Calculated properties

Compound  Symmetry  Case  Functional  Remark  Result  measured
monoclinic InGaAl2O6  Cm, no. 8  +0.5% uniaxial strain parallel to [100]  MACE-MPA-0 (machine-learned potential)  -  mean atomic volume 11.6 Å³/atom  -
orthorhombic PtNi5  Cmmm, no. 65  -  WC  -  magnetic moment 0.60 μB per atom  -
SnGeSi2O8  Cmm2  -2% biaxial strain in the (001) plane  HSE06@PBE  -  theoretical direct gap Eg,dir 4.717 eV  -
rhombohedral AuAg2PdIn  R3m, no. 160  under biaxial strain of -3.6% in the (0001) plane  r2SCAN meta-GGA  -  lattice parameter a 2.919 Å; cell length c 35.21 Å; mass per unit volume 12.15 g/cm^3; mean nearest-neighbor separation 2.840 Å; shortest bond length from Au to its first coordination sphere 2.919 Å; longest center-to-vertex distance in the Au coordination polyhedron 3.024 Å  -
orthorhombic Rb2Zn3GeAs4  C222, no. 21  -  DFT (PBEsol)  -  longest center-to-vertex distance in the Zn coordination polyhedron 2.878 Å  -
hexagonal Al2SeS  P-6m2, no. 187  lattice fixed to that of Ga2SeS  DFT-LDA  -  theoretical direct gap Eg,dir 1.711 eV  -
orthorhombic Ga2AlAsSb2  Imm2, no. 44  (001) in-plane biaxial strain of -3%, no out-of-plane cell relaxation  PET-MAD-S 1.6 (machine-learned potential)  -  energy relative to the unstrained structure 20.32 meV atom⁻¹; average in-plane stress (tensile positive) -4.321 GPa  -
tetragonal Cd2SeS  P-4m2, no. 115  under biaxial strain of +1.5% in the (001) plane  DFT (PBE)  -  energy relative to the unstrained structure 1.571 meV atom⁻¹; average in-plane stress (tensile positive) 0.651 GPa  -
SnGeBi4Te8  -  sheet  HSE06 hybrid DFT  -  theoretical direct gap Eg,dir 1.297 eV  -
Ta3Nb4C7  C2/m  -  DFT (PBE)  -  DOS within ~0.4 eV of EF 0.339 states/eV per atom  -
tetragonal Ag2ZnO4  I4_1/a, no. 88  -  DFT (PBEsol)  -  mean atomic volume 11.4 Å³/atom  -
tetragonal Cr4SiSb2  I4/mcm, no. 140  -  DFT (PBE)  -  magnetic moment 0.80 μB per atom  -
rhombohedral CdZnSi2O6  R3, no. 146  under biaxial strain of +3% in the (0001) plane  GLLB-SC  doubtful  hole effective mass mh* harmonically averaged over directions 3.708 mₑ  -
MgZnO2  P3m1  -  PET-OMat-S (machine-learned potential)  -  mean atomic volume 12.3 Å³/atom  -
cubic RbCdF3  Pm-3m, no. 221  under biaxial strain of -2.25% in the (110) plane  DFT (PBE)  -  lowest q = 0 optical phonon frequency ν_opt (minus sign if imaginary) 47.01 cm^-1; ⟨ε∞⟩ 2.398; polarization-averaged long-wavelength refractive index 1.549  -
orthorhombic BaBiO2Cl  Cmcm, no. 63  under biaxial strain of -2% in the (001) plane  HSEsol  -  theoretical direct gap Eg,dir 4.433 eV  unstrained BaBiO2Cl (Cmcm): band gap 3.71 eV (powder, UV-vis diffuse reflectance)